Computed values

cubic KCdF3 (Pm-3m), at 1.5 GPa / r²SCAN / volume per atom 16.7 Å³ per atom; vs measured: KCdF3 (Pnma) at ambient pressure: volume = 16.13 Å³/atom (diffraction)
wurtzite gallium nitride, +2% uniaxial strain parallel to [11̄00] / PW91 / theoretical minimum direct energy gap 1.834 eV; vs measured: unstrained GaN (hexagonal, P63mc): band gap = 3.5 eV (0 K)
Fe₃Mn (Pm3̄m), (001) biaxial strain, ε = +0.5% / MACE-MPA-0 (machine-learned potential) / volume per atom 11.0 Å³ per atom
wurtzite GeSi (P6₃mc) / GFN1-xTB (tight binding) / relative total energy (I4̄m2 phase taken as zero) -408.0 meV atom⁻¹
C₅VW₄ (P6̄m2) / DFT-LDA / DOS within ~0.2 eV of E_F 0.318 states/eV per atom
B₄Co₂NiPt (Pm) / GGA-PBEsol / calculated density 10.22 g cm⁻³ / nearest-neighbor distance averaged over all atoms 1.964 Å / cell parameter a 3.957 Å / unit-cell parameter b 3.052 Å / c 5.584 Å / lattice angle β of the conventional cell 92.18 deg
BrF₆Rb₂Te (Fm3̄m) / GGA-PBEsol / formation energy -2.00 eV/atom
C₃Ta₂V (Immm), (100) biaxial strain, ε = +2.4% / GGA-PBEsol / maximum first-shell C–neighbour separation r_max 2.235 Å / out-of-plane strain normal to (100) -1.360 %
zinc-blende boron nitride, P = 3 GPa / r²SCAN+D3(BJ) / theoretical minimum direct energy gap 9.659 eV; vs measured: BN (hexagonal (layered), P63/mmc): smallest direct gap = 6.42 eV (film, 300 K, photocurrent excitation spectroscopy)
zinc-blende HgSe (F-43m), +1.2% biaxial strain in the (111) plane / r²SCAN+rVV10 / volume per atom 29.6 Å³ per atom; vs measured: unstrained HgSe (F-43m): volume = 28.15 Å³/atom (diffraction)
titanium hydride (TiH₂) (P4₂/mnm) / GGA-PBEsol / formation energy -0.35 eV/atom; vs measured: TiH2 (γ): formation enthalpy = -144.4 kJ/mol, or -0.4989 eV/atom
LuNbSe₄ (P6̄m2), (0001) biaxial strain, ε = -0.5% / PBE+rVV10L / DOS within ~0.2 eV of E_F 1.038 states/eV per atom
FeNi₃ (C2/m) / PET-OMat-S (machine-learned potential) / formation energy -0.04 eV/atom
LaMnO₆S (C2/c) / r²SCAN / total magnetic moment per atom 0.44 μB per atom
BiTe₄V (P6̄m2) / GGA-PBEsol / DOS within ~0.2 eV of E_F 0.623 states/eV per atom / spin polarization P close to the Fermi level -23.90 % / largest local magnetic moment (spin contribution) 0.732 μ_B
ZrTi3N4Cl4 (Cmm2) / PET-OMat-S+D3(BJ) (machine-learned potential) / softest optical mode frequency at q = 0 (negative if unstable) 91.20 1/cm
Zn4SSe3 (R3m) / optB88-vdW / theoretical minimum direct energy gap 1.308 eV
LiNaO₆Ta₂ (R32) / GGA-PBE (remark: doubtful) / average electron effective mass 0.57 m₀
TiTaWSi6 (P2), +3% uniaxial strain along [001], other dimensions held / GGA-PBEsol / DOS within ~0.2 eV of E_F 0.353 states/eV per atom / E(ε) − E(0) 13.78 meV atom⁻¹ / uniaxial stress σ (positive in tension) 10.38 GPa
BGaInN₃ (P3m1) / GW (G0W0 from PBE) / theoretical minimum direct energy gap 1.526 eV
chalcopyrite ZnSiAs2 (I-42d), -3% biaxial strain in the (001) plane, other dimensions held / DFT-LDA / theoretical bandgap energy 1.08 eV; vs measured: unstrained ZnSiAs2 (chalcopyrite, I-42d): band gap = 1.7 eV (300 K, direct)
CdMgO₄Zn₂ (P3m1), -2% uniaxial strain parallel to [11̄00] / GGA-PBEsol / volume per atom 12.8 Å³ per atom
omega-phase titanium / PW91 / elastic stiffness constant C13 56.26 GPa / elastic stiffness constant C33 256.9 GPa / elastic stiffness constant C44 53.88 GPa / Poisson's ratio ν_H in the Hill approximation 0.276 / polycrystalline P-wave velocity 6.598 km s⁻¹ / polycrystalline transverse sound velocity 3.672 km s⁻¹; vs measured: C13 = 60.8 GPa (300 K, measured polycrystal stiffness), C33 = 228.4 GPa (300 K, measured polycrystal stiffness), C44 = 70.5 GPa (300 K, measured polycrystal stiffness); Ti (P63/mmc): longitudinal speed of sound = 6.07 km/s (polycrystal, 295 K), transverse speed of sound = 3.125 km/s (polycrystal, 295 K); Ti (alpha, hcp, P63/mmc): Poisson's ratio = 0.33 (commercially pure)
Pb₃Se₂Sn₂Te₃ (I4mm) / PET-MAD-S 1.6 (machine-learned potential) / formation energy -0.46 eV/atom
CuInSn (P3m1) / PET-OMat-S (machine-learned potential) / G_H 5.88 GPa / polycrystalline Young's modulus (Hill) 16.97 GPa / elastic stiffness constant C11 51.85 GPa / elastic stiffness constant C12 44.66 GPa / elastic stiffness constant C13 47.63 GPa / elastic stiffness constant C33 85.16 GPa
manganese phosphorus trisulfide (MnPS₃) (C2/m), (001)-plane biaxial strain: +2%, cell clamped out of plane / DFT-LDA / total magnetic moment per atom 0.00 μB per atom
AlB₅N₆ (Amm2) / LAK (remark: doubtful) / harmonic average of the effective mass of holes over crystal directions 1.148 m₀
Ge₄Ni₂PdPt (Pm), -3.6% uniaxial strain parallel to [010] / DFT-LDA / theoretical bandgap energy 0.00 eV
Ge7Si5 (P3m1) / PET-OMAD-S (machine-learned potential) / volume per atom 21.5 Å³ per atom
AlN₄Y₃ (P4̄3m) / revPBE / formation energy -1.36 eV/atom
GeN₂OSi (P2₁), (010) biaxial strain, ε = -0.75% / GGA-PBEsol (remark: without LO-TO splitting) / highest Γ-point phonon frequency 990 1/cm
In₃SbSeTe₅ (Cm), at the lattice parameters of Bi₃SbSeTe₅ / GGA-PBE / nearest-neighbor distance averaged over all atoms 2.873 Å / In-site bond length averaged over the 6 nearest neighbours 3.112 Å